Calculated properties

Within LDA, the (0001) surface of Ti3Se4 [P63/m] (8.9 Å film) is found to have an electronic density of states near the Fermi level (within about 0.2 eV) of 0.838 states/eV per atom.

Within GGA-PBEsol, AgAl6 [C2/m, #12] is found to have an electronic density of states near the Fermi level (within about 0.2 eV) of 0.374 states/eV per atom.

Within optB88-vdW, a (110) surface slab of ScS (scandium monosulphide) (~11 Å thick) is found to have an electronic density of states near the Fermi level (within about 0.2 eV) of 0.511 states/eV per atom.

The (100) surface of TiVGe2 [Imm2, #44] (9.5 Å thick layer) was studied in GGA-PBE, where its electronic density of states near the Fermi level (within about 0.2 eV) equals 0.769 states/eV per atom.

Within GGA-PBEsol, the (10-10) surface of Pd3PtTe4 [P-3m1] (3.6 Å film) (remark: doubtful) is found to have an electronic density of states near the Fermi level (within about 0.2 eV) of 0.443 states/eV per atom.

Within r2SCAN+rVV10, the (001) surface of ZrSi2 [Cmcm] (5.5 Å film) (remark: doubtful) is found to have an electronic density of states near the Fermi level (within about 0.2 eV) of 0.434 states/eV per atom.

VMoN2 [P-6m2, #187] was studied in GGA-PBEsol, where its electronic density of states near the Fermi level (within about 0.2 eV) equals 0.523 states/eV per atom.

Within GGA-PBE, a (100) surface slab of InBi (indium monobismuthide) (~12 Å thick) (remark: doubtful) is found to have an electronic density of states near the Fermi level (within about 0.2 eV) of 0.567 states/eV per atom.

Within SCC-DFTB (tight binding), the (001) surface of Ag (metallic silver) (8.1 Å thick layer) is found to have an electronic density of states near the Fermi level (within about 0.2 eV) of 0.266 states/eV per atom.

Within PBE+rVV10L, the (110) surface of IrCuAl2 [Cmme, #67] (4.3 Å thick layer) is found to have an electronic density of states near the Fermi level (within about 0.2 eV) of 0.588 states/eV per atom.

The (10-10) surface of HfN (hafnium(III) nitride) [P63/mmc, #194] (8.1 Å thick layer) was studied in GGA-PBEsol, where its electronic density of states near the Fermi level (within about 0.2 eV) equals 0.348 states/eV per atom.

Within optB88-vdW, ZrWC2 [P-6m2, #187] is found to have an electronic density of states near the Fermi level (within about 0.2 eV) of 0.640 states/eV per atom and an average electron speed at the Fermi level of 3.058 10⁵ m/s.

Within r²SCAN, the (110) surface of L10 NiCu [P4/mmm] (6.9 Å film) (remark: doubtful) is found to have an electronic density of states near the Fermi level (within about 0.2 eV) of 1.198 states/eV per atom.

The (100) surface of Sc3CoC4 [Immm, #71] (5.1 Å thick layer) was studied in GGA-PBEsol, where its electronic density of states near the Fermi level (within about 0.2 eV) equals 0.876 states/eV per atom.

Within PBE+D3(BJ), VPBr [P63mc, #186] is found to have an electronic density of states near the Fermi level (within about 0.2 eV) of 0.845 states/eV per atom, a degree of spin polarisation around E_F of -26.39 % and a largest single-site spin moment (m_max) of 0.311 μB.

The (010) surface of HfWO4 [Pmmm, #47] (10.3 Å thick layer) was studied in WC, where its electronic density of states near the Fermi level (within about 0.2 eV) equals 0.663 states/eV per atom.

The (001) surface of rock-salt HfC [Fm-3m] (16.3 Å film) was studied in LDA, where its electronic density of states near the Fermi level (within about 0.2 eV) equals 0.133 states/eV per atom.

The (100) surface of WP2 [C2/m] (14.9 Å film) was studied in r²SCAN, where its electronic density of states near the Fermi level (within about 0.2 eV) equals 0.404 states/eV per atom.

Within GGA-PBE, Mo3CrN4 [P-3m1] (remark: doubtful) is found to have an electronic density of states near the Fermi level (within about 0.2 eV) of 0.504 states/eV per atom, a Hill-averaged shear modulus G_H of 215.0 GPa, a Young's modulus E in the Hill approximation of 534.5 GPa, a C11 of 599.1 GPa, a C12 of 197.2 GPa and a C13 of 198.0 GPa.

Within LDA, a nanosheet of NbWS3Se [Cm, #8] (1-layer) is found to have an electronic density of states near the Fermi level (within about 0.2 eV) of 0.479 states/eV per atom.

Within GGA-PBE, the (110) surface of WGeSi [I4mm, #107] (9.2 Å thick layer) is found to have an electronic density of states near the Fermi level (within about 0.2 eV) of 0.588 states/eV per atom.

Within GGA-PBEsol, the (001) surface of C49 titanium disilicide (8.9 Å thick layer) is found to have an electronic density of states near the Fermi level (within about 0.2 eV) of 0.361 states/eV per atom.

Within GGA-PBEsol, MnFe6 [C2/m, #12] is found to have an electronic density of states near the Fermi level (within about 0.2 eV) of 1.041 states/eV per atom, a degree of spin polarisation around E_F of 50.89 % and a largest single-site spin moment (m_max) of 2.249 μB.

The (110) surface of ScPdZnAl [F-43m] (6.8 Å film) was studied in GGA-PBEsol, where its electronic density of states near the Fermi level (within about 0.2 eV) equals 0.641 states/eV per atom.

Within WC, the (10-10) surface of AgAl [P-3m1, #164] (10.3 Å thick layer) (remark: doubtful) is found to have an electronic density of states near the Fermi level (within about 0.2 eV) of 0.390 states/eV per atom.

CoNi [R-3m, #166] was studied in r2SCAN+rVV10, where its electronic density of states near the Fermi level (within about 0.2 eV) equals 1.020 states/eV per atom, its average electron speed at the Fermi level equals 3.746 10⁵ m/s, its degree of spin polarisation around E_F equals -73.84 % and its largest single-site spin moment (m_max) equals 1.870 μB. Measurements on CoNi (alloy, Fm-3m) find an ordered moment of 1.8 μB (for Co, neutron diffuse scattering).

The (10-10) surface of HfZr2N3 [P-3m1, #164] (5.5 Å thick layer) was studied in GGA-PBE, where its electronic density of states near the Fermi level (within about 0.2 eV) equals 0.483 states/eV per atom.

Within GGA-PBEsol, the (10-10) surface of ZrTa2C3 [P-3m1, #164] (8.3 Å thick layer) is found to have an electronic density of states near the Fermi level (within about 0.2 eV) of 0.341 states/eV per atom.

Within GGA-PBEsol, the (010) surface of Pt2STe [P21/m] (5.7 Å film) is found to have an electronic density of states near the Fermi level (within about 0.2 eV) of 0.665 states/eV per atom.

Within LDA, the (100) surface of HfTiGeSi3 [C2, #5] (6.5 Å thick layer) (remark: doubtful) is found to have an electronic density of states near the Fermi level (within about 0.2 eV) of 0.577 states/eV per atom.

A (10-10) surface slab of PtSn (about 7 Å thick, with lead in place of the outermost tin) was studied in GGA-PBEsol, where its electronic density of states near the Fermi level (within about 0.2 eV) equals 0.441 states/eV per atom.

A (110) surface slab of NbO (niobium(II) oxide) (about 8 Å thick, with antimony in place of the outermost niobium) was studied in GGA-PBEsol, where its electronic density of states near the Fermi level (within about 0.2 eV) equals 0.335 states/eV per atom.